- TaMoC2 [P-6m2, hexagonal], (11-20) face, film thickness 5.9 Å: r2SCAN meta-GGA surface energy 3.11 J/m²
- B1 ZnO, (110) face, film thickness 15.1 Å: PBEsol+D3(BJ) surface energy 2.46 J/m²
- ordered Hg0.8Zn0.2Se [R3m, rhombohedral]: PET-OMAD-S (machine-learned potential) shear modulus (Hill average) 15.22 GPa, Young's modulus (Hill average) 41.58 GPa, elastic constant C11 75.03 GPa, elastic constant C12 39.37 GPa, elastic constant C13 37.75 GPa, elastic constant C33 87.38 GPa
- rock-salt NbC [Fm-3m]: GGA-PBE formation energy -0.64 eV per atom [observed: formation enthalpy = -140.45 kJ/mol (298 K)]
- SnGeSb2Te2Se3 [Cm, monoclinic]: GGA-PBE formation energy -0.20 eV per atom
- PtNiGe2 [P2_1/m, monoclinic], (010) face, film thickness 3.6 Å: DFT-LDA work function 5.04 eV
- CuPt-ordered GaP0.5As0.5, (11-20) face, film thickness 7.8 Å: HSEsol calculated band gap 1.68 eV [observed: bulk GaP0.5As0.5 (alloy, F-43m): band gap = 2.0 eV (300 K)]
- Mg2Cd2SeS3 [Cm, monoclinic]: PET-OMAD-S (machine-learned potential) formation energy -0.98 eV per atom
- ordered MgS0.5Te0.5 [P3m1, trigonal], (11-20) face, film thickness 10.7 Å: DFT-LDA (remark: doubtful: it includes the strain energy of another functional's geometry) surface energy 0.46 J/m²
- Ni2MnGa [I4/mmm, tetragonal], (100) face, film thickness 7.5 Å: GGA-PBEsol mean distance to the nearest neighbour 2.440 Å, distance between the film's outermost nuclei 5.782 Å, shortest distance between two atoms 2.364 Å
- HfZr2SSe5 [Cm, monoclinic]: PBE+D3(BJ) (remark: doubtful: the gap is so narrow that the bands may be inverted) mean electron effective mass 0.43 electron masses
- HfNi2Si2 [I4/mmm, tetragonal], substitutional Ga impurity at the Si site, substituted fraction x = 1/10: r²SCAN+rVV10 density of states within about 0.4 eV of the Fermi level 0.531 states/eV per atom